1. ordered MoS₁.₇₅Se₀.₂₅ (P3m1): HSE06@PBE calculated VBM–CBM gap 1.10 eV
2. PbSiO3 (Pm-3m): LDA bulk modulus K 236 GPa; vs measured: PbSiO3 (P2/c): bulk modulus 52 GPa (synchrotron X-ray diffraction in a diamond anvil cell with helium)
3. tetragonal SrSnO₃, biaxial ε∥ = -1.5%, (100) plane: r²SCAN length of lattice vector c 8.117 Å, calculated density 6.461 g/cm^3, ⟨dNN⟩ 2.146 Å, shortest center-to-vertex distance in the Sn coordination polyhedron 2.029 Å, longest Sn–X distance (X = first-shell neighbor) 2.053 Å, strain along the (100) plane normal 1.186 %; vs measured: unstrained SrSnO3 (perovskite, Pnma): density 6.434 g/cm³ (from unit-cell volume)
4. Mg2SSe (P3m1): PET-MAD-S 1.6 (machine-learned potential) ΔEf -1.57 eV/atom
5. YAl₂N₃ (Cmc2₁), -1% [010] uniaxial strain: GGA-PBE direction-averaged hole mass mh (harmonic mean) 1.254 m_0
6. Ti2Fe4SnC (P4/mmm), at 10 GPa: GGA-PBEsol electronic density of states at the Fermi level N(EF) 0.192 states/eV per atom
7. D022 TiAl₃ (I4/mmm), -1.6% [110] uniaxial strain: GGA-PBE density of states within about 0.2 eV of the Fermi energy 0.425 states/eV per atom, avg. Fermi velocity vF 4.719 10⁵ m/s, strain energy 3.541 meV/atom, tension-positive uniaxial stress -4.387 GPa
8. Ta2NbCN2 (P3m1): MS2 density of states within about 0.2 eV of the Fermi energy 0.396 states/eV per atom
9. zinc-blende SiGe (F-43m): LDA shear modulus (VRH average) 58.59 GPa, E_VRH 143.1 GPa, energy per atom referenced to the R-3m structure 6.57 meV/atom
10. CoPd₃ (P4/mmm), at 8 gigapascals: r²SCAN magnetic moment per atom 0.74 μ_B/atom; vs measured: CoPd3 (phase not stated) at ambient pressure: saturation moment per atom 0.85 μB (extrapolated to 0 K and infinite field, magnetic induction)
11. Eu₄Ag₃InAs₄ (P-6m2), at 1.5 gigapascals: LDA average volume per atom 21.6 Å³/atom
12. ordered HgSe₀.₅Te₀.₅ (P3m1), -1.2% [11-20] uniaxial strain: GGA-PBEsol cell parameter a 4.485 Å, length of lattice vector c 7.354 Å, calculated density 7.951 g/cm^3, ⟨dNN⟩ 2.697 Å, shortest center-to-vertex distance in the Te coordination polyhedron 2.789 Å, longest Te–X distance (X = first-shell neighbor) 2.830 Å
13. ordered ZnGeAs₀.₅P₁.₅ (C2), at 6 gigapascals: SCAN effective mass of electrons 0.36 m_0
14. Na3SbS4 (I-43m): r²SCAN direction-averaged hole mass mh (harmonic mean) 0.996 m_0
15. Zn₇S₄Se₃ (R3m), R3m ordering, 43% unlike pairs: Stillinger-Weber (force field) average volume per atom 21.2 Å³/atom
16. PrNiB₄ (I4/mmm): GGA-PBE (remark: 4f levels left out) calculated k-mesh bandgap (can be wider than the actual bandgap, values under 0.1 eV given as 0) 0.00 eV
17. Pb₂SnTiO₆ (P4/mmm): vdW-DF2 calculated direct band gap 1.914 eV
18. AgInBi (Imm2), keeping the AgInSn lattice: GGA-PBEsol ⟨dNN⟩ 2.979 Å, mean bond length between the Bi site and its 12 nearest neighbours 3.232 Å
19. Al₆Se₅S (Cm): MACE-MPA-0+D3(BJ) (machine-learned potential) ΔEf -0.70 eV/atom
20. MgPbO₂ (P4mm): rev-vdW-DF2 cell parameter a 3.992 Å, calculated density 6.242 g/cm^3, ⟨dNN⟩ 2.104 Å
21. Ni₃In₂Sb₂ (Cm): GGA-PBE shortest center-to-vertex distance in the Ni coordination polyhedron 2.515 Å, longest Ni–X distance (X = first-shell neighbor) 2.949 Å
22. Ba₈Sb₄OH₂ (I4/mmm), biaxial ε∥ = -1.2%, (001) plane: PET-OMat-S (machine-learned potential) strain energy 2.302 meV/atom, half-trace of the in-plane stress tensor (compression negative) -0.871 GPa
23. K2AgCoF6 (Fm-3m): GGA-PBE density of states within about 0.2 eV of the Fermi energy 0.969 states/eV per atom, near-EF spin polarization -71.03 %, largest on-site spin moment 2.781 Bohr magnetons
24. Cd3Cu5 (Pmm2): PET-MAD-S 1.6 (machine-learned potential) shear modulus (VRH average) 26.98 GPa, E_VRH 74.05 GPa
25. ordered W₀.₅Mo₀.₅ (Cmmm), biaxial ε∥ = -1.2%, (001) plane: EAM (force field) average volume per atom 15.6 Å³/atom
26. ordered AlAs₀.₅Sb₀.₅ (R3m): GGA-PBE average volume per atom 26.7 Å³/atom
27. ordered Zr₀.₅Hf₀.₅O₂ (P-4m2), +2% biaxial strain in (001), no Poisson relaxation: PET-MAD-S 1.6 (machine-learned potential) strain energy 16.47 meV/atom, half-trace of the in-plane stress tensor (compression negative) 11.30 GPa
28. TiSi₂ (Fm-3m): PET-OMat-S (machine-learned potential) (remark: doubtful: the cell is unstable against strain in DFT) C11 35.30 GPa, C12 128.6 GPa, C44 3.69 GPa
29. cubic perovskite KMgF3 (Pm-3m): GW (G0W0@PBE) calculated VBM–CBM gap 11.02 eV
30. ordered GeS₀.₂₅Se₀.₇₅ (Pm), biaxial ε∥ = -2%, (001) plane: rev-vdW-DF2 effective mass of electrons 0.21 m_0
31. ordered ZrSe₀.₅Te₁.₅ (P-3m1), P-3m1 ordering, 20% unlike pairs: LDA (remark: doubtful: it includes the strain energy of another functional's geometry) relative energy taking the P3m1 atomic ordering with 20% unlike-species pairs as zero -0.266 meV/atom
32. Ta₃WMo₂ (Amm2), -0.75% [010] uniaxial strain: EAM (force field) strain energy 0.769 meV/atom, tension-positive uniaxial stress -1.967 GPa